According to HSE06, a substitutional Pt impurity at the Mn site (PtMn) in Ba$_3$Mn$_2$O$_9$W [P$\bar{3}$m1] (site fraction 1/4) has a calculated widest gap in the density of states around E$_F$ of 0.753 eV, a calculated energy of the lowest unoccupied state relative to the highest occupied state of 0.753 eV, a cell spin magnetic moment of 13 μB and a max. atomic spin moment m$_s$ of 4.208 μB.
At the HSEsol level, Cu$_3$N (copper nitride) [Pm$\bar{3}$m] shows a calculated widest gap in the density of states around E$_F$ of 0.800 eV and a calculated energy of the lowest unoccupied state relative to the highest occupied state of 0.800 eV. As measured, Cu3N (Pm-3m) has an optical gap of 1.92 eV (anti-ReO3, UV-vis absorption).
According to DD-r2SCANH, S$_3$Sr$_2$Zn [Pnma] has a calculated widest gap in the density of states around E$_F$ of 4.061 eV and a calculated energy of the lowest unoccupied state relative to the highest occupied state of 4.061 eV.
At the PBEsol level, Al$_2$B$_5$N$_7$ [R3m] shows a calculated widest gap in the density of states around E$_F$ of 2.737 eV and a calculated energy of the lowest unoccupied state relative to the highest occupied state of 2.737 eV.
At the optB86b-vdW level, ZrSiO4 [I41/amd] shows a calculated widest gap in the density of states around E$_F$ of 4.728 eV and a calculated energy of the lowest unoccupied state relative to the highest occupied state of 4.728 eV. In the lab, it shows a band gap of 6.5 eV (body-centred tetragonal, approximate experimental value).
According to r²SCAN, a neutral Zn vacancy (site 2 of 3) in MgCdZn3O5 [Cm] (30-atom cell) has a calculated widest gap in the density of states around E$_F$ of 1.314 eV and a calculated energy of the lowest unoccupied state relative to the highest occupied state of 0.000 eV.
According to HSE06, a substitutional Cr impurity at the Ag site (CrAg) in chalcopyrite silver gallium sulfide (site fraction 1/8) (remark: doubtful) has a calculated widest gap in the density of states around E$_F$ of 0.840 eV. In experiments on undoped AgGaS2 (I-42d), the band gap is 2.73 eV.
According to HSE06, Ti substituting for La in LaCu3S3 [R-3] (1 in 4) has a calculated widest gap in the density of states around E$_F$ of 1.747 eV, a calculated energy of the lowest unoccupied state relative to the highest occupied state of 1.747 eV, a cell spin magnetic moment of 1 μB and a max. atomic spin moment m$_s$ of 0.937 μB.
According to HSE06, Bi substituting for Zr in a sheet of HfZrSnSe6 (1 in 4) has a calculated widest gap in the density of states around E$_F$ of 0.796 eV and a calculated energy of the lowest unoccupied state relative to the highest occupied state of 0.000 eV.
According to r2SCAN+rVV10, a substitutional Zr impurity at the Lu site (ZrLu) (site 3 of 4) in Lu$_4$O$_9$Sr$_3$ [R3] (site fraction 1/8) has a calculated widest gap in the density of states around E$_F$ of 2.888 eV and a calculated energy of the lowest unoccupied state relative to the highest occupied state of 0.612 eV.
According to HSE06, a substitutional Si impurity at the B site (SiB) in AlBNP [P3m1] (site fraction 1/9) has a calculated widest gap in the density of states around E$_F$ of 1.910 eV and a calculated energy of the lowest unoccupied state relative to the highest occupied state of 0.000 eV.
According to DD-RSH-CAM, Fe substituting for Nb in B-Nb2O5 [C2/c] (1 in 8) has a calculated widest gap in the density of states around E$_F$ of 1.820 eV, a calculated energy of the lowest unoccupied state relative to the highest occupied state of 1.820 eV, a cell spin magnetic moment of 3 μB and a max. atomic spin moment m$_s$ of 3.878 μB. Measurements on undoped Nb2O5 (phase not stated) find a band gap of 3.4 eV (approximate).